Computed values

GeAsSe (Pnna)
functional: LDA
energy of formation: -0.13 eV/atom

Sn3SeTe2 (P-3m1)
functional: PET-OMAD-S (machine-learned potential)
energy of formation: -0.34 eV/atom

ordered Sr0.75Ca0.25 (P63/mmc)
functional: r²SCAN
energy of formation: 0.01 eV/atom

Ta2NbVO10 (Pm)
functional: revPBE
energy of formation: -2.49 eV/atom

La4N3F3 (P2/m)
functional: GGA-PBE
remark: doubtful: it includes the strain energy of another functional's geometry
energy of formation: -2.71 eV/atom

ZrGeO4 (I-4m2)
functional: MACE-MPA-0+D3(BJ) (machine-learned potential)
energy of formation: -2.59 eV/atom

YScInN3 (I4mm)
functional: r²SCAN
energy of formation: -1.34 eV/atom

LaY3O4I4 (I4mm)
functional: vdW-DF-cx
energy of formation: -3.10 eV/atom

cesium hydrogen difluoride (CsHF2) (I4/mcm)
functional: PBE+D3
energy of formation: -2.52 eV/atom
expt.: formation enthalpy = -2.394 eV/atom (298.15 K, evaluated thermochemical table)

germania (GeO2) (P63/mmc)
functional: LDA
energy of formation: -1.72 eV/atom
expt.: GeO2 (hexagonal, P3121): formation enthalpy = -132.58 kcal/mol (298 K, fluorine bomb calorimetry)

Co6Cu (R-3m)
functional: SevenNet-l3i5 (machine-learned potential)
energy of formation: 0.01 eV/atom

ordered LiMg0.75Cd0.25 (R-3m)
functional: r²SCAN
energy of formation: -0.11 eV/atom